Calculated properties

Fe1 Mo4 S8 [F-43m], keeping the V4FeS8 lattice / DFT-r2SCAN / net magnetic moment: 0.31 μB/atom
BaSnHfTiO6 [F-43m] / DFT-PBEsol / volume: 13.1 Å³/atom
ZnO (zinc oxide) / vdW-DF-C09 / volume: 11.8 Å³/atom; vs measured: volume = 11.80 Å³/atom (diffraction)
Ir7 Pt1 [Cmmm], under biaxial strain of -2.4% in the (010) plane / PET-OMAD-S (machine-learned potential) / volume: 13.7 Å³/atom
Mn6IrPt [P-6m2], +1.5% biaxial strain in the (0001) plane / DFT-r2SCAN (remark: doubtful: it includes the strain energy of another functional's geometry) / energy relative to the unstrained cell: 18.03 meV/atom
ordered Mg1.5Cd1.5Sb2 [P-42m], under 3 GPa / PET-MAD-S 1.6 (machine-learned potential) / volume: 28.0 Å³/atom
ordered InP0.2As0.8 [I-4m2], uniaxial [110] strain of +3% / DFT-PBEsol / volume: 27.9 Å³/atom
MoS2 (molybdenum disulfide), free-standing 2D crystal, ε_biax = +0.5% in plane / MACE-MPA-0 (machine-learned potential) / energy relative to the unstrained cell: 0.899 meV/atom / mean in-plane stress, positive in tension: 0.956 N/m
Al1 As2 B3 N2 [R3m] / RPBE / density of states within about 0.2 eV of the Fermi level: 0.035 states/eV per atom
SnSiO4 [F-43m] / revPBE (remark: doubtful) / hole mass (harmonic mean over directions): 2.214 m_e
Fe1 Mn2 Ni4 Pt1 [Pmm2] / DFT-r2SCAN / net magnetic moment: 1.71 μB/atom
Ru (ruthenium) / GFN1-xTB (tight binding) / bulk modulus: 216 GPa; vs measured: bulk modulus = 320.8 GPa (298 K, isothermal)
B1 O4 V1 [Cmmm] / GW (G0W0@PBE) / calculated band gap: 0.86 eV
S4 Ta1 W1, free-standing 2D crystal, ε_biax = +1.5% in plane / DFT-PBE / work function: 5.86 eV
GeP, sheet / DFT-PBEsol (remark: without LO-TO splitting) / highest zone-center phonon frequency: 369 cm-1
Al3 Cu1 Ir1 Ni1 [P4mm] / PET-OMat-S (machine-learned potential) / shear modulus (Hill average): 76.40 GPa / Young's modulus (Hill average): 197.7 GPa / elastic constant C11: 239.5 GPa / elastic constant C12: 119.3 GPa / elastic constant C13: 131.9 GPa / elastic constant C33: 198.4 GPa